Calculated properties

When TaSn2Pt2Se10 in No. 164 is calculated with rVV10, the DOS within ~0.4 eV of E_F is 0.293 states/eV per atom.
In experiments on unstrained LiLa2RuO6 (P21/c), the ordered moment is 2.2 μB (for Ru, give or take 0.2, by neutron diffraction). When LiLa2RuO6 in P21/c (+2.4% biaxial strain in the (001) plane, other dimensions held) is calculated with HSE06, the largest on-site spin moment is 2.147 μ_B and the median of the optical transition energies is 8.294 eV.